With HSE, we obtain for caesium sulphide in R-3m a calculated least direct gap of 3.46 eV.

With HSE, we obtain for Y2TeS2 in C2/c a calculated least direct gap of 2.50 eV.

With r²SCAN+rVV10, we obtain for Zn3S2F2 in C2/c a calculated least direct gap of 2.97 eV.

With HSE, we obtain for vacancy-ordered double perovskite rubidium hexabromotellurate(IV) a calculated least direct gap of 2.76 eV.

Calculations on Li3Mg2SbTe2 in P63mc with HSE yield a calculated least direct gap of 2.64 eV.

Calculations on potassium dihydrogen orthovanadate in Fdd2 with HSE yield a calculated least direct gap of 5.59 eV and a density of 2.33 g/cm³.

With r²SCAN+rVV10, we obtain for LiRhO2 in P-3m1 a calculated least direct gap of 1.83 eV.

With HSE, we obtain for YCuSe2 in P3m1 a calculated least direct gap of 2.50 eV.

Calculations on chalcopyrite copper thiogallate with r²SCAN yield a calculated least direct gap of 1.25 eV. Experimentally, it has a band gap of 2.38 eV (chalcopyrite, 298 K).

Calculations on monoclinic dilithium sulfate with r²SCAN yield a calculated least direct gap of 6.95 eV.

With r²SCAN, we obtain for LaFeH7 in R3m a calculated least direct gap of 2.14 eV.

With HSE, we obtain for Cu2SiSe3 in C2 a calculated least direct gap of 1.30 eV.

With r²SCAN+rVV10, we obtain for CsSiN2H in Cm a calculated least direct gap of 3.26 eV.

Calculations on TlBiO2 in C2/c with HSE yield a calculated least direct gap of 2.77 eV.

With HSE, we obtain for Na2NiO2 in Immm a calculated least direct gap of 3.55 eV.

With HSE, we obtain for Rb2CaH4 in I4/mmm a calculated least direct gap of 4.42 eV.

With HSE, we obtain for tetragonal thallium indium selenide a calculated least direct gap of 1.10 eV. In experiments on it, the smallest direct gap is 1.36 eV (TlSe type, single crystal, forbidden direct transition, extrapolated to zero pressure, optical absorption).

With HSE, we obtain for Y2MgSe4 spinel a calculated least direct gap of 2.18 eV.

With HSE, we obtain for InPS4 in C2/m a calculated least direct gap of 2.54 eV. In the lab, InPS4 (I-4) shows a band gap of 3.44 eV.

Calculations on defect chalcopyrite mercury selenogallate with HSE yield a calculated least direct gap of 1.77 eV. In the lab, it shows a smallest direct gap of 1.95 eV (thiogallate, 300 K, optical).

With HSE06+D3, we obtain for ScGaS2 in R-3m a calculated least direct gap of 1.54 eV, a density of 3.71 g/cm³ and an energy above competing phases of 131 meV/atom.

With HSE06+D3, we obtain for Si3As2I3 in P-3 a calculated least direct gap of 2.30 eV, a density of 4.01 g/cm³ and an energy above competing phases of 26 meV/atom.

Calculations on NaTl2PO4 in P2_1/m with HSE yield a calculated least direct gap of 4.19 eV.

Calculations on BGGSe in P1 with HSE yield a calculated least direct gap of 2.88 eV. In experiments on BaGa2GeSe6 (alloy, R3), the band gap is 2.22 eV.

With HSE, we obtain for KMgP in P4/nmm a calculated least direct gap of 2.63 eV.

With optB86b-vdW, we obtain for tungsten(IV) selenide in P-62c a calculated least direct gap of 1.29 eV. Measurements on WSe2 (P63/mmc) find a smallest direct gap of 1.69 eV (as the energy of the A exciton, extrapolated to 0 K, by reflectance contrast spectroscopy, on a flake 20 nm thick).

With HSE, we obtain for Ba2BeBi2 in Ibam a calculated least direct gap of 0.91 eV.

Calculations on LiCaH3 in R-3c with r²SCAN yield a calculated least direct gap of 3.10 eV.

Calculations on beta-trilithium tantalate with r²SCAN yield a calculated least direct gap of 5.22 eV. In experiments on Li3TaO4 (C2/c), the smallest direct gap is 4.85 eV (diffuse reflectance).

Calculations on Rb2Li3InO4 in Ibam with HSE yield a calculated least direct gap of 4.26 eV.

With HSE, we obtain for Li3YSb2 in P-3m1 a calculated least direct gap of 1.36 eV.

Calculations on BiSF in P2_1/m with HSE yield a calculated least direct gap of 2.29 eV.